Computed values

crystal	symmetry	system	measured	theory	result
fluorite-type erbium dihydride	-	+2% (110) biaxial strain, out-of-plane dimension fixed	unstrained ErH2 (Fm-3m): ordered moment 2.75 μB (powder, for Er, 166Er Mössbauer hyperfine field)	PBEsol+SOC	average DOS within approximately ±0.2 eV of the Fermi level 1.954 states/eV per atom; largest on-site spin moment 2.370 μB; maximum magnitude of the site-projected orbital moment 3.399 μB
WPtCd	P4/nmm	-1.5% biaxial strain in the (001) plane	-	SG4	calculated energy gap 0.00 eV